| formula | symmetry | system | theory | remark | volume per atom [Å³/atom] | experiment |
|---|---|---|---|---|---|---|
| NaSc2BiO6 | R3, No. 146 | under an applied pressure of 8 GPa | vdW-DF-cx | - | 12 | - |
| h-BN-type MgO | - | - | DFT-LDA | - | 11 | MgO (Fm-3m): volume 9.34 Å³/atom (diffraction) |
| TaW3 | Immm, No. 71 | - | HSE06 hybrid DFT | - | 16 | - |
| ordered PdIn0.5Al0.5 | P4/mmm, No. 123 | - | HISS | - | 16 | - |
| K2NiBr5 | I4mm | - | HSE06 hybrid DFT | - | 34 | - |
| LiTlC | F-43m | - | DFT (PBEsol) | - | 14 | - |
| TaF4 | I4/mmm, No. 139 | - | HSE06+D3(BJ) | - | 13 | - |
| GaAlPBi | Pmm2, No. 25 | - | r2SCAN meta-GGA | - | 26 | - |
| IrPt3Rh4 | R-3m, No. 166 | under an applied pressure of 3 GPa | DFT (PBEsol) | - | 14 | - |
| YMn2In | R3m | - | r2SCAN meta-GGA | doubtful: it relaxed to a cell whose proportions differ from the given one's by over 8% | 23 | - |
| SrLa2Te2F4 | I4/mmm, No. 139 | - | PET-OMAD-S (machine-learned potential) | - | 21 | - |
| Ga4TeSeS2 | Cm, No. 8 | (100) in-plane biaxial strain of -1% | DFT-LDA | - | 24 | - |